Calculated properties

zinc-blende indium nitride(110), 10.7 Å film by PET-OMAD-S (machine-learned potential) => surface energy per unit area 1.5 J/m2
MnCdTe2 (space group P-3m1) by PBE => density of electronic states g(E) within roughly 0.2 eV on either side of the Fermi level 0.307 states/eV per atom, mean carrier speed at the Fermi energy 3.630 10⁵ m/s, spin polarization near the Fermi level 12.21 %, largest atomic spin magnetic moment 4.207 μ_B
AlInO3(11-20) (space group R3m), 8.1 Å film by WC => electron affinity (EA) 5.0 eV
ZnCdNF(11-20) (space group P3m1), 5.1 Å film by PBE (remark: doubtful: it includes the strain energy of another functional's geometry) => surface energy per unit area 0.6 J/m2
Zr4TaC5 (space group I4/mmm), (110) surface, 4.6 Å film by SevenNet-l3i5 (machine-learned potential) => surface energy per unit area 1.6 J/m2
Ag2In3 (space group P-3m1) by PBE => density of electronic states g(E) within roughly 0.4 eV on either side of the Fermi level 0.345 states/eV per atom
ScIn2AlN4 (space group Cm), (010) surface, 8.5 Å film by PBE (remark: doubtful: it includes the strain energy of another functional's geometry) => surface energy per unit area 1.4 J/m2
ordered BaPbHfZr0.5Ti0.5O6 (space group Fmmm) by SevenNet-l3i5+D3(BJ) (machine-learned potential) => max. Γ phonon freq. (computed cell) 807.2 1/cm
WMo2Si6, (001) film, about 10 Å thick ({100} on the underlying tetragonal axes), with Ta for the outermost Mo by PBE => workfunction 4.8 eV
WZrN2(11-20) (space group P-6m2), 3.6 Å film by r2SCAN+rVV10 => density of electronic states g(E) within roughly 0.2 eV on either side of the Fermi level 0.456 states/eV per atom
HfTiCN(11-20) (space group R3m), 6.3 Å film by PBE (remark: doubtful) => density of electronic states g(E) within roughly 0.2 eV on either side of the Fermi level 0.414 states/eV per atom
indium monotelluride (InTe) (space group P-6m2), 2D slab, 2 layers by optB86b-vdW => calculated minimum direct band gap 1.046 eV [experiment: InTe (P63/mmc): band gap 2.1 eV (film, 1 layer, scanning tunnelling spectroscopy)]
AlGaO3(0001) (space group R-3), 8.8 Å film by PBEsol => E_vac − E_VBM 6.7 eV
Cu4Cl3Br (space group P3m1), S substituting for Cl (site 3 of 3), 1 in 12 by PBEsol => lattice parameter a 3.761 Å, lattice parameter c 12.55 Å, average distance from the dopant site to its 4 nearest neighbors 2.155 Å, per-atom volume change ΔV/V0 -0.139 %
ordered Ga0.6Al0.4P(010) (space group Cm), 7.7 Å film by PBE+D4 => E_vac − E_VBM 5.5 eV
NbMoS4 (space group P-6m2), neutral molybdenum self-interstitial, 24-atom cell by optB88-vdW => density of electronic states g(E) within roughly 0.4 eV on either side of the Fermi level 0.367 states/eV per atom
Co4Fe (space group C2/m) by PBEsol => density of electronic states g(E) within roughly 0.2 eV on either side of the Fermi level 1.005 states/eV per atom, spin polarization near the Fermi level -64.54 %, largest atomic spin magnetic moment 2.464 μ_B
ordered Ge0.5Si0.5O2(100) (space group P2_1), 8.8 Å film by PBE => E_vac − E_VBM 7.1 eV
D023 zirconium trialuminide(100) (space group I4/mmm), 6.0 Å film by PET-OMAD-S (machine-learned potential) => surface energy per unit area 1.7 J/m2
Sn2Sb2SeTe4(010) (space group Cm), 6.1 Å film by r2SCAN => E_vac − E_VBM 4.3 eV
ordered GaTe0.5Se0.5 (space group P3m1), zinc dopant on a gallium site (site 7 of 8), 3.12% Zn by PBE+D3(BJ) (remark: doubtful: the moment doesn't fit the electron count, so bands are partly filled on this k-mesh) => net magnetic moment of the simulation cell (spin only) 0.618 μ_B, largest atomic spin magnetic moment 0.033 μ_B
WVSeS3, sheet by PBE (remark: doubtful: it includes the strain energy of another functional's geometry) => mixing enthalpy ΔH_mix with respect to WVS4 and WVSe4 in the same 2D structure 1.583 meV atom⁻¹
Si5C3 (space group Pm) by LAK => density of electronic states g(E) within roughly 0.4 eV on either side of the Fermi level 0.120 states/eV per atom
3R-molybdenum diselenide (space group R3m), 2D slab, 2 layers by r2SCAN+D3(BJ) => average nearest-neighbor distance ⟨dNN⟩ 2.527 Å, geometric thickness (center to center of the outermost atoms) 9.834 Å, average interlayer distance d 6.519 Å
tetragonal strontium titanate(100) (space group I4/mcm), 11.0 Å film by LDA (remark: doubtful: it includes the strain energy of another functional's geometry) => surface energy per unit area 1.3 J/m2
ZrTiO4 (space group P2/c), (001) surface, 7.6 Å film by HSE06 => calculated electronic band gap 4.0 eV [experiment: bulk ZrTiO4 (alloy, Pbcn): band gap 3.65 eV (diffuse reflectance at room temperature)]
ordered Mg0.5Cd0.5S0.5Se0.5 (space group P3m1), neutral magnesium vacancy, 36-atom cell by PBEsol => average nearest-neighbor outward relaxation at the defect site -0.137 Å, maximum displacement of a host atom from its unrelaxed position 0.141 Å
ordered ZnSe0.5Te0.25S0.25(100) (space group I-42m), 14.2 Å film by r2SCAN => electron affinity (EA) 3.8 eV
zinc-blende ZnSe (space group F-43m), (110) surface, 6.1 Å film by PBE => surface energy per unit area 0.3 J/m2 [experiment: surface energy 0.6 J/m² ((110) face, fracture energy, fracture experiments)]
In4P2AsSb (space group Pmm2), neutral P-on-In antisite (next to 1 As, 2 P and 1 Sb), 32-atom cell by PBEsol => average nearest-neighbor outward relaxation at the defect site -0.129 Å, maximum displacement of a host atom from its unrelaxed position 0.209 Å
ordered Mg0.25Cd0.5Zn0.25S (space group Pm) by r2SCAN+D4 => mean high-frequency relative permittivity 4.935, orientationally averaged refractive index in the long-wavelength limit 2.221
CdLi (space group P4/mmm) by MACE-MPA-0 (machine-learned potential) (remark: doubtful) => G_VRH 16.44 GPa, aggregate Young's modulus Y (VRH) 40.64 GPa, Hill-averaged Poisson ratio 0.236